Calculated properties

C15 YCo₂; r2SCAN; mean atomic volume 15.4 Å^3/atom [experiment: volume 15.65 Å³/atom (diffraction)]
LiSbS [P4/nmm]; r2SCAN; mean atomic volume 23.1 Å^3/atom
Ra3SrN2F2 [Cm]; r2SCAN; mean atomic volume 23.6 Å^3/atom
Sr₂YTaO₆ [P2₁/c]; r2SCAN; mean atomic volume 14.1 Å^3/atom [experiment: volume 14.04 Å³/atom (293 K, diffraction)]
MnFeAl [P4/nmm]; r2SCAN; mean atomic volume 13.4 Å^3/atom
beta-SbO₂ [C2/c]; r2SCAN; mean atomic volume 12.9 Å^3/atom [experiment: volume 12.66 Å³/atom (diffraction)]
SrH(OH) [P4/nmm]; r2SCAN; mean atomic volume 11.4 Å^3/atom
ZnSiN₂ [I4̄2d]; r2SCAN; mean atomic volume 10.2 Å^3/atom
Co₄Ga₃Ge [R3]; r2SCAN; mean atomic volume 12.2 Å^3/atom
cubic BAs [F4̄3m]; HSEsol; mean atomic volume 13.4 Å^3/atom [experiment: volume 13.63 Å³/atom (diffraction)]
Co3Ga2 [P4/mmm]; r2SCAN; mean atomic volume 11.6 Å^3/atom
Cs₂Th₂Se₅ [Cmce]; r²SCAN+rVV10; mean atomic volume 32.4 Å^3/atom
Gd₂Ni₂O₅ [P4/mmm]; HSE06; mean atomic volume 11.6 Å^3/atom
BaBi₂O₆ [P3̄1m]; r²SCAN+rVV10; mean atomic volume 17.2 Å^3/atom
MnIr₅ [P2/m]; r2SCAN; mean atomic volume 14.1 Å^3/atom
V₂Cr₂C₃ [C2/m]; r2SCAN; mean atomic volume 9.8 Å^3/atom
In₂AlSb₃ [Imm2]; r²SCAN+rVV10; mean atomic volume 32.7 Å^3/atom
YCu₄In [F4̄3m]; r2SCAN; mean atomic volume 15.4 Å^3/atom
LaTh2Si6 [I41/amd]; r2SCAN; mean atomic volume 20.9 Å^3/atom
TaOs3 [P63/mmc]; r2SCAN; mean atomic volume 14.9 Å^3/atom
LaIn₂Br₅ [Pnma]; r2SCAN; mean atomic volume 33.1 Å^3/atom
Cu₂Ga₂Te₃Se [C2]; HSE06+D3; mean atomic volume 24.9 Å^3/atom
elpasolite Rb₂NaCrF₆; r²SCAN+U; mean atomic volume 14.8 Å^3/atom [experiment: volume 14.91 Å³/atom (diffraction)]
Na₂Te [Fm3̄m]; r²SCAN+rVV10; mean atomic volume 31.6 Å^3/atom [experiment: volume 32.42 Å³/atom (diffraction)]